First-principles data

crystal; symmetry; case; method; remark; result; measured
Pt2Ge3; P6_3/mmc; -; DFT-HSE06; doubtful: it includes the strain energy of another functional's geometry; formation energy -0.45 eV/atom; -
CsAgGeF6; P312; -; DFT-HSE06; -; m_e* 0.62 m₀; -
GeSiO4; P-421m; +1.6% biaxial strain in the (100) plane; rigid-ion Morse (force field); -; "E_strain 7.984 meV per atom; mean in-plane stress σ_∥ (positive = tensile) 8.800 GPa"; -
Pt4Ag3Sn; I4/mmm; -2.4% biaxial strain in the (110) plane; DFT-r2SCAN; -; "E_strain 13.92 meV per atom; mean in-plane stress σ_∥ (positive = tensile) -5.506 GPa"; -
Os9O10; P-1; -; vdW-DF-C09; -; computed energy gap 0.00 eV; -
Fe4Pt3Mn; C2/m; -; DFT-r2SCAN; -; volume 13.8 A^3/atom; -
Nb10Ge7; P-31m; -; SCAN+rVV10; -; density of states within about 0.4 eV of the Fermi energy 0.488 states/eV per atom; -
Pb4HgTe5; C2/m; -; DFT-PBEsol; -; volume 32.2 A^3/atom; -
NbSn2; P6_422; -; AM05; doubtful: it includes the strain energy of another functional's geometry; formation energy -0.15 eV/atom; -
Mg3TeSe2; Immm; -2% (010) biaxial strain; DFT-PBEsol; -; m_e* 0.27 m₀; -
TiMnAu6; C2/m; -; PET-OMat-S (machine-learned potential); -; formation energy -0.21 eV/atom; -
V5C3P2; R-3m; -; vdW-DF-cx; -; computed energy gap 0.00 eV; -
C2H6Zn; P2_1/c; -; vdW-DF3-opt2; -; volume 9.4 A^3/atom; volume = 10.61 Å³/atom (150 K, diffraction)
MgCdCu3Sn; P63mc; -; DFT-r2SCAN; -; density of states within about 0.4 eV of the Fermi energy 0.215 states/eV per atom; -
In5Sb3S3; Pmm2; -; DFT-r2SCAN; -; median energy of optical transitions 3.804 eV; -
CS2; P4_2/mnm; at 4 GPa; r2SCAN+rVV10; -; m_e* 0.74 m₀; -
Au2Co2TeO6; C2/m; +3% (010) biaxial strain; DFT-r2SCAN; -; total magnetic moment per atom 0.55 μ_B/atom; -
NaYSSe; R3m; strained +1.5% in shear between [0001] and [1-100]; HSE06+BSE; -; "lowest direct exciton binding energy 0.540 eV; lowest bright exciton energy 3.260 eV; E_onset (α = 10 μm⁻¹) 3.091 eV; R at 589 nm 20.37 %; RI at 589 nm 2.645"; -
La3Se4; R-3m; -; DFT (LDA); doubtful: it includes the strain energy of another functional's geometry; formation energy -1.87 eV/atom; La3Se4 (I-43d): formation enthalpy = -1340 kJ/mol (298 K)
BaSnO3; R-3; -; mBEEF; -; computed energy gap 3.53 eV; BaSnO3 (perovskite, Pm-3m): band gap = 3.1 eV
Ce2GeCl2; P-3m1; at 4 GPa; MS1; -; "density of states within about 0.2 eV of the Fermi energy 0.821 states/eV per atom; spin polarization near E_F 95.00 %; largest local spin magnetic moment μ_spin 0.885 μ_B"; -
In2Ga4Te5Se; Cm; -3% (010) biaxial strain; rev-vdW-DF2; -; computed lowest direct bandgap 0.418 eV; -
Co3Pt2Ni3; R-3m; -; EAM (force field); -; incompressibility 216 GPa; -
SrCu2O4; I4_1/a; -; DFT-PBEsol; -; "E_onset (α = 10 μm⁻¹) 1.226 eV; R at 589 nm 37.18 %; RI at 589 nm 3.446; extinction coefficient at 589 nm 1.475; RI at 193 nm 1.885; extinction coefficient at 193 nm 0.564"; -